Computed values

TiBiO3 in Pm-3m, No. 221
functional: PBEsol
volume: 12 Å³/atom

MgTaRu2 in Fm-3m, No. 225
functional: PBEsol
volume: 15 Å³/atom

Ag2BiSbS2Cl4 in Amm2, No. 38
functional: LDA
volume: 22 Å³/atom

Zr2WSi2 in P4/mbm, No. 127
functional: LDA+SOC
volume: 16 Å³/atom

PuRh3 in Pm-3m
functional: PET-OMat-S (machine-learned potential)
volume: 16 Å³/atom
measured: volume = 16.11 Å³/atom (diffraction)

B5N4P in I-4m2, No. 119
functional: MACE-MPA-0 (machine-learned potential)
remark: doubtful: it relaxed to a cell whose proportions differ from the given one's by over 8%
volume: 7 Å³/atom

MnAl in Pm-3m
functional: r2SCAN-L
volume: 13 Å³/atom

Co3RuNi4Si4 in P-1, No. 2, biaxially strained by -2% in the (100) plane
functional: r2SCAN
volume: 11 Å³/atom

V2FeNi3 in P4/mmm, No. 123
functional: HSE06
volume: 12 Å³/atom

MgFePdPt in Pmm2, No. 25
functional: PET-OMat-S (machine-learned potential)
volume: 15 Å³/atom

YLuN2 in P-3m1, No. 164, P = 4 GPa
functional: r2SCAN
volume: 14 Å³/atom

Au3PSe4 in Pmn21
functional: AM05
volume: 24 Å³/atom

Hf3NiCo2 in P-3m1, No. 164
functional: PBEsol
volume: 15 Å³/atom

ScGaSi2 in P-3m1, No. 164
functional: PBEsol
volume: 17 Å³/atom

Nb4CO2N in P4/mmm, No. 123
functional: MACE-MPA-0 (machine-learned potential)
remark: doubtful: it relaxed to a cell whose proportions differ from the given one's by over 8%
volume: 11 Å³/atom

elpasolite Rb2NaNiF6
functional: SevenNet-0 (machine-learned potential)
volume: 16 Å³/atom